{"formula": "cubic KLaHfNbO₆", "sg": "F4̄3m", "case": "P = 4.5 GPa", "xc": "PBEsol", "calculated electronic band gap [eV]": 0.00}
{"formula": "monoclinic ordered Ta₀.₅Nb₀.₅N", "sg": "C2/m", "case": "uniaxial strain ∥ [100]: -1.6%", "xc": "r2SCAN", "cell volume per atom [A^3/atom]": 10.8}
{"formula": "tetragonal Ba₃ZrSn₂O₉", "sg": "P4/mmm", "case": "(001) biaxial strain, ε = -1.2%", "xc": "SevenNet-0 (machine-learned potential)", "cell volume per atom [A^3/atom]": 14.7}
{"formula": "monoclinic GeSi₂N₄", "sg": "Cc", "case": "-3% biaxial strain in (001), no Poisson relaxation", "xc": "PBEsol", "me* [m0]": 0.68}
{"formula": "monoclinic Au₂Ni₃Sb₂", "sg": "Cm", "xc": "MACE-MPA-0 (machine-learned potential)", "minimum optical phonon frequency ω_min at the Γ point (imaginary modes negative) [cm-1]": 65.12}
{"formula": "rhombohedral Sc₂SeTe₂", "sg": "R3m", "xc": "LDA", "cell volume per atom [A^3/atom]": 26.4}
{"formula": "monoclinic MgScGaSnN₄", "sg": "Pm", "xc": "PW91", "cell volume per atom [A^3/atom]": 14.0}
{"formula": "Janus SnSSe", "case": "(0001) biaxial strain, ε = +1.5%", "experiment": "SnSSe (alloy, P-3m1): band gap 1.59 eV (nanostructure, diffuse reflectance)", "xc": "GW (G₀W₀@LDA)", "calculated electronic band gap [eV]": 1.17}